Calculated properties

Bi2NdO4Cl (P4/mmm) was studied in PBE, where its ΔHf equals -1.96 eV per atom.

LiBaP7 (P213) was studied in r2SCANh, where its net spin moment equals 0.00 μB per atom.

Within r2SCAN, Cr2LiSbO6 (Pmn2_1) is found to have a ΔHf of -2.11 eV per atom.

Within r2SCAN, Ga2Rh5Ge (Pbam) is found to have a volume per atom of 13.8 Å³ per atom.

Within HSE06, NbRbF6 (R-3) is found to have a calculated band gap of 7.62 eV.

Within r2SCAN+U, CoTeO3 (Pnma) is found to have a theoretical density of 6.41 g/cc.

In experiments on Cu8K3Se6 (C2/m), the volume is 20.60 Å³/atom (293 K, diffraction). Within PBE, Cu8K3Se6 (C2/m) is found to have a volume per atom of 20.9 Å³ per atom.

Within HSE06, KAsO3 (Pbcn) is found to have a calculated band gap of 5.33 eV.